Within GGA-PBEsol, WS3 in Pm-3m is found to have an electronic density of states near the Fermi level (within about 0.2 eV) of 0.645 states/eV per atom, a Fermi-surface average of v_F of 5.280 10⁵ m/s, a modulus of rigidity (Hill average) of 41.35 GPa, an isotropic Young's modulus in the Voigt–Reuss–Hill (VRH) scheme of 109.5 GPa, a single-crystal elastic constant C11 of 239.6 GPa and a single-crystal elastic constant C12 of 35.59 GPa.
Within GGA-PBEsol, the La-Li compound LaLi in No. 221 is found to have an electronic density of states near the Fermi level (within about 0.2 eV) of 1.583 states/eV per atom and a Fermi-surface average of v_F of 3.594 10⁵ m/s.
A sheet of PdBr2 (on the lattice of NiBr2) was studied in GGA-PBEsol, where its electronic density of states near the Fermi level (within about 0.2 eV) equals 1.751 states/eV per atom.
Ca2In2AsSb in No. 99 (cell parameters taken from Hg2Ca2AsSb) was studied in GGA-PBEsol, where its electronic density of states near the Fermi level (within about 0.2 eV) equals 0.639 states/eV per atom.
BaCaFe2O6 in P4/mmm (spins ferromagnetic) was studied in RPBE (remark: doubtful), where its electronic density of states near the Fermi level (within about 0.2 eV) equals 0.206 states/eV per atom and its spin polarization P close to the Fermi level equals -24.65 %.
Within GGA-PBEsol, the potassium copper sulfide KCu4S3 in No. 123 is found to have an electronic density of states near the Fermi level (within about 0.2 eV) of 0.428 states/eV per atom.
gupeiite (Fe3Si) was studied in r²SCAN, where its electronic density of states near the Fermi level (within about 0.2 eV) equals 0.682 states/eV per atom, its Fermi-surface average of v_F equals 4.205 10⁵ m/s, its spin polarization P close to the Fermi level equals -34.71 % and its largest atomic spin magnetic moment equals 2.580 μ_B. Experiment gives it an ordered moment of 2.4 μB (for Fe).
Within GGA-PBE, the Ru-Rh-Al compound RuRhAl2 in No. 225 is found to have an electronic density of states near the Fermi level (within about 0.2 eV) of 0.292 states/eV per atom, a Fermi-surface average of v_F of 7.854 10⁵ m/s, a modulus of rigidity (Hill average) of 117.8 GPa, an isotropic Young's modulus in the Voigt–Reuss–Hill (VRH) scheme of 296.0 GPa, a single-crystal elastic constant C11 of 363.1 GPa and a single-crystal elastic constant C12 of 121.8 GPa.